* Bi3SbSeTe5 (Cm): SCAN theoretical band gap 0.2 eV
* NaCoMn2O6 (C2/m): PBE+U magnetic moment 0.6 μB per atom
* 1T-TiTe2 (No. 164): LDA volume 25 Å³ per atom; vs expt.: volume 26.76 Å³/atom (diffraction)
* SrCaNCl (No. 160), biaxial ε∥ = +2.4%, (0001) plane: r2SCAN mean electronic relative permittivity 4.268
* ordered Hg0.5Cd0.5S0.5Se0.5 (No. 25): PBEsol bulk modulus 56 GPa
* LiBaF3 (No. 221): r2SCAN volume 13 Å³ per atom
* ordered BaZr0.5Ti0.5O3 (No. 123), ε_[001] = -0.5%, uniaxial: PET-OMat-S+D3(BJ) (machine-learned potential) energy relative to the unstrained cell 0.284 meV/atom, uniaxial stress, positive in tension -1.319 GPa
* ordered Ge0.5Si2.5N4 (No. 6), +3% equibiaxial strain in (001), other strain components zero: GFN1-xTB (tight binding) electron effective mass 0.97 electron masses